wurtzite CuCl [P63mc], (11-20)-oriented surface, d_slab = 7.6 Å | HSE06+D3(BJ) | ionisation energy: 6.3 eV
SnSi3Ge4 [C2], B substituting for Si (site 3 of 3), 1 in 12 | PET-OMAD-S (machine-learned potential) | energy of substitution: 0.6 eV
monoclinic Cu3In2AlO6 [C2/m], (100)-oriented surface, d_slab = 21.1 Å | SCAN (remark: doubtful: it includes the strain energy of another functional's geometry) | γ_surf: 2.0 J m-2
Janus SnSSe [P3m1], nanosheet, thickness of 2 layers | PBE+D3 (remark: doubtful) | CBM depth below vacuum: 5.5 eV
orthorhombic Ga2AlAs3 [Cmc21], (010)-oriented surface, d_slab = 10.4 Å | PET-OMAD-S (machine-learned potential) | γ_surf: 0.6 J m-2
scheelite-type AgReO4, (001)-oriented surface, d_slab = 11.6 Å | PBEsol (remark: doubtful: it includes the strain energy of another functional's geometry) | γ_surf: 0.3 J m-2
Bi3Sb3Se4Te5 [Cm] | PBE+D3(BJ) | mean interlayer distance: 9.836 Å
spinel CdIn2O4 [Fd-3m] | PBEsol | unit-cell parameter a: 9.209 Å [measured: a = 9.167 Å (spinel)]
hexagonal SrAlGe [P-6m2], (11-20)-oriented surface, d_slab = 10.7 Å | r2SCAN | mean density of states in a window of roughly ±0.2 eV centred on EF: 0.403 states/eV per atom
zinc blende CdTe, (110)-oriented surface, d_slab = 11.7 Å | PET-MAD-S 1.6 (machine-learned potential) | γ_surf: 0.3 J m-2
monoclinic MgZnCl4 [C2/m], nanosheet, 1-layer-thick film | PBE+D3 | CBM depth below vacuum: 3.3 eV
rhombohedral NaBiS2 [R-3m], (11-20)-oriented surface, d_slab = 12.0 Å | HSE06 | calculated direct band gap: 2.363 eV [measured: NaBiS2 (alloy, Fm-3m): band gap 1.4 eV (nanostructure, optical absorption)]
orthorhombic YHf2Zr [Pmm2], W_Hf center (next to 6 Hf, 2 Y and 4 Zr), x_W = 25% | PBE | mean density of states in a window of roughly ±0.4 eV centred on EF: 1.195 states/eV per atom
In3NPAs [Imm2] | SevenNet-0 (machine-learned potential) | lowest q = 0 optical phonon frequency ν_opt (minus sign if imaginary): 39.20 cm-1
monoclinic Na5Cl3Br2 [C2/m] | HSE06@PBE | calculated Eg: 5.8 eV
rhombohedral InAlAsSb [R3m], (11-20)-oriented surface, d_slab = 4.3 Å | HSEsol | calculated Eg: 2.1 eV
D024 TiPd3 [P63/mmc] | MEAM (force field) | mean atomic volume: 15 Å^3/atom [measured: TiPd3 (Pm-3m): volume 13.94 Å³/atom (diffraction)]
hexagonal ZnS, P_S center, 1 out of 18 | LDA (remark: doubtful: it includes the strain energy of another functional's geometry) | energy of substitution: 2.6 eV
tetragonal Hf3Ge2 [P4/mbm], Zr_Hf center (4-fold site), 1 out of 18 | SCAN | mean density of states in a window of roughly ±0.4 eV centred on EF: 0.624 states/eV per atom
orthorhombic Ni2GaSb [Pmn21], (100)-oriented surface, d_slab = 7.3 Å | PBEsol | γ_surf: 1.4 J m-2
trigonal PbSbAsO6 [P312], (11-20)-oriented surface, d_slab = 5.2 Å | vdW-DF | ionisation energy: 6.7 eV
monoclinic Hf2SiGe3N8 [Cm] | PBE0@PBE | calculated Eg: 3.0 eV
tetragonal Cs2SnPbBr6 [P4/mmm] | PBEsol | energy of mixing ΔE_mix (reference states: CsPbBr3 and CsSnBr3, both in space group Pm-3m): 1.155 meV per atom
BaSeS3 [P21/m], (001) surface, 20.4 Å film | r²SCAN+D3(BJ) | CBM depth below vacuum: 3.9 eV